Calculated properties

In the lab, AlPO4 (P3221) shows a volume of 12.88 Å³/atom (298 K, diffraction). When AlPO4 (aluminium orthophosphate) (Cmcm) is calculated with DFT-LDA, the V/N is 9.4 Å³/atom.

We ran PET-OMAD-S (machine-learned potential) on Mg2Pt5Cu (I4/mmm) and found that its bulk modulus K is 175 GPa.

We ran DFT-LDA on In2O3 (diindium trioxide) (P63/mmc) (at 4 GPa) and found that its lowest zone-center optical phonon frequency (negative if imaginary) is 67.80 cm⁻¹.

When MoAl (Pmma) is calculated with PBEsol+DMFT, the largest lasting magnetic moment of any d shell in the paramagnetic regime is 0.077 Bohr magnetons, the largest instantaneous d-electron local moment is 1.744 Bohr magnetons and the quasi-particle mass in units of the bare band mass is 1.108.